DFT results

rhombohedral Lu4Mn3Ga4Al in R3m; a learned potential, on a structure that the potential relaxed and DFT didn't; MLIP-relaxed volume (no DFT relaxation): 18.36 A^3/atom; ΔE_f with both energy and relaxation from an ML potential instead of DFT: -0.380 eV/atom; ΔE_MLIP vs. competing phases (MLIP-relaxed, not DFT-relaxed): 108 meV atom⁻¹
orthorhombic NbFe2 in Imma; a learned potential, on a structure that the potential relaxed and DFT didn't; MLIP-relaxed volume (no DFT relaxation): 13.48 A^3/atom; ΔE_f with both energy and relaxation from an ML potential instead of DFT: 0.195 eV/atom; ΔE_MLIP vs. competing phases (MLIP-relaxed, not DFT-relaxed): 253 meV atom⁻¹ [lab value: NbFe2 (C14 Laves (MgZn2 type), P63/mmc): formation enthalpy -40.8 kJ/mol (drop solution calorimetry)]
orthorhombic Ni2MoO5 in Pnma; a learned potential, on a structure that the potential relaxed and DFT didn't; MLIP-relaxed volume (no DFT relaxation): 12.38 A^3/atom; ΔE_f with both energy and relaxation from an ML potential instead of DFT: -1.502 eV/atom; ΔE_MLIP vs. competing phases (MLIP-relaxed, not DFT-relaxed): 150 meV atom⁻¹
tetragonal Zr3TaWTc3C4 in P4mm; a learned potential, on a structure that the potential relaxed and DFT didn't; MLIP-relaxed volume (no DFT relaxation): 13.16 A^3/atom; ΔE_f with both energy and relaxation from an ML potential instead of DFT: -0.614 eV/atom; ΔE_MLIP vs. competing phases (MLIP-relaxed, not DFT-relaxed): 51 meV atom⁻¹
Li3WO5H in P-1; a learned potential, on a structure that the potential relaxed and DFT didn't; MLIP-relaxed volume (no DFT relaxation): 8.98 A^3/atom; ΔE_f with both energy and relaxation from an ML potential instead of DFT: -2.200 eV/atom; ΔE_MLIP vs. competing phases (MLIP-relaxed, not DFT-relaxed): 20 meV atom⁻¹
HgSn8 in P-43m; a learned potential, on a structure that the potential relaxed and DFT didn't; MLIP-relaxed volume (no DFT relaxation): 33.14 A^3/atom; ΔE_f with both energy and relaxation from an ML potential instead of DFT: 0.126 eV/atom; ΔE_MLIP vs. competing phases (MLIP-relaxed, not DFT-relaxed): 126 meV atom⁻¹
tetragonal AgBaOF in P4/nmm; a learned potential, on a structure that the potential relaxed and DFT didn't; MLIP-relaxed volume (no DFT relaxation): 16.83 A^3/atom; ΔE_f with both energy and relaxation from an ML potential instead of DFT: -2.186 eV/atom; ΔE_MLIP vs. competing phases (MLIP-relaxed, not DFT-relaxed): 219 meV atom⁻¹
tetragonal W3Mn4B4 in I4/mmm; a learned potential, on a structure that the potential relaxed and DFT didn't; MLIP-relaxed volume (no DFT relaxation): 10.27 A^3/atom; ΔE_f with both energy and relaxation from an ML potential instead of DFT: -0.171 eV/atom; ΔE_MLIP vs. competing phases (MLIP-relaxed, not DFT-relaxed): 176 meV atom⁻¹
cubic KNaAlOsO6 in F-43m; a learned potential, on a structure that the potential relaxed and DFT didn't; MLIP-relaxed volume (no DFT relaxation): 10.71 A^3/atom; ΔE_f with both energy and relaxation from an ML potential instead of DFT: -1.835 eV/atom; ΔE_MLIP vs. competing phases (MLIP-relaxed, not DFT-relaxed): 114 meV atom⁻¹
AgCdAs in Pnma; a learned potential, on a structure that the potential relaxed and DFT didn't; MLIP-relaxed volume (no DFT relaxation): 20.08 A^3/atom; ΔE_f with both energy and relaxation from an ML potential instead of DFT: 0.005 eV/atom; ΔE_MLIP vs. competing phases (MLIP-relaxed, not DFT-relaxed): 98 meV atom⁻¹
cubic Ag3SbTe4 in P-43m; a learned potential, on a structure that the potential relaxed and DFT didn't; MLIP-relaxed volume (no DFT relaxation): 31.97 A^3/atom; ΔE_f with both energy and relaxation from an ML potential instead of DFT: 0.014 eV/atom; ΔE_MLIP vs. competing phases (MLIP-relaxed, not DFT-relaxed): 102 meV atom⁻¹
orthorhombic Ba3H5 in Pbam; a learned potential, on a structure that the potential relaxed and DFT didn't; MLIP-relaxed volume (no DFT relaxation): 19.41 A^3/atom; ΔE_f with both energy and relaxation from an ML potential instead of DFT: -0.520 eV/atom; ΔE_MLIP vs. competing phases (MLIP-relaxed, not DFT-relaxed): 59 meV atom⁻¹
InWO4 in P-1; a learned potential, on a structure that the potential relaxed and DFT didn't; MLIP-relaxed volume (no DFT relaxation): 11.75 A^3/atom; ΔE_f with both energy and relaxation from an ML potential instead of DFT: -2.027 eV/atom; ΔE_MLIP vs. competing phases (MLIP-relaxed, not DFT-relaxed): 29 meV atom⁻¹
Ga4Al2Te7 in P31m; a learned potential, on a structure that the potential relaxed and DFT didn't; MLIP-relaxed volume (no DFT relaxation): 29.69 A^3/atom; ΔE_f with both energy and relaxation from an ML potential instead of DFT: -0.380 eV/atom; ΔE_MLIP vs. competing phases (MLIP-relaxed, not DFT-relaxed): 110 meV atom⁻¹
orthorhombic MnFe3B2 in Fdd2; a learned potential, on a structure that the potential relaxed and DFT didn't; MLIP-relaxed volume (no DFT relaxation): 9.05 A^3/atom; ΔE_f with both energy and relaxation from an ML potential instead of DFT: -0.220 eV/atom; ΔE_MLIP vs. competing phases (MLIP-relaxed, not DFT-relaxed): 40 meV atom⁻¹
trigonal Ti2Cu2N in P-3m1; a learned potential, on a structure that the potential relaxed and DFT didn't; MLIP-relaxed volume (no DFT relaxation): 12.48 A^3/atom; ΔE_f with both energy and relaxation from an ML potential instead of DFT: -0.664 eV/atom; ΔE_MLIP vs. competing phases (MLIP-relaxed, not DFT-relaxed): 136 meV atom⁻¹